Compound & Space group & Case & Method & Remark & Result & experiment \\
\hline
orthorhombic tantalum sulfide Ta$_{2}$S$_{5}$ & Pbam, No. 55 & - & GGA-PBE & doubtful & directional harmonic mean hole mass ⟨1/m$_{h}$*⟩⁻¹ 0.680 m0 & - \\
trigonal platinum sulfide PtS$_{2}$ & P$\bar{3}$m1, No. 164 & - & LDA & - & volume per atom 17 Å³ per atom & volume = 18.26 Å³/atom (diffraction) \\
MoPt2-type VPt$_{2}$ & - & under biaxial strain of +2.4% in the (100) plane & r²SCAN & - & DOS near E$_{F}$ (about ±0.2 eV) 0.649 states/eV per atom; Fermi-surface average of v$_{F}$ 5.063 10⁵ m/s; E$_{strain}$ 26.27 meV per atom; mean in-plane stress σ$_{∥}$ (positive = tensile) 11.89 GPa & - \\
SnGe3O8 & Cmmm & -1.5% uniaxial strain along [001] & PBE0@PBE & - & calculated energy band gap 3.5 eV & - \\
trigonal C6 Si5 Sn1 & P3m1, No. 156 & - & PET-OMat-S (machine-learned potential) & - & elastic tensor component C$_{44}$ 135.2 GPa & - \\
tetragonal calcium manganese fluoride CaMnF$_{4}$ & I4/mcm, No. 140 & under biaxial strain of +2.4% in the (001) plane & GGA-PBE & - & volume per atom 14 Å³ per atom & - \\
orthorhombic manganese iron vanadium oxide MnFe$_{2}$V$_{2}$O$_{8}$ & Cmce, No. 64 & - & PBE+U & - & volume per atom 12 Å³ per atom & - \\
GeIn3SbSe7 & P3m1 & -2.25% biaxial strain in the (0001) plane & rVV10 & - & cell parameter a 3.985 Å; unit cell dimension c 22.58 Å; mass per unit volume 5.839 g cm⁻³; mean nearest-neighbour (NN) spacing 2.770 Å; minimum first-shell coordination distance d$_{min}$ of Ge 2.832 Å; largest Ge–ligand distance in the first coordination shell 2.850 Å & - \\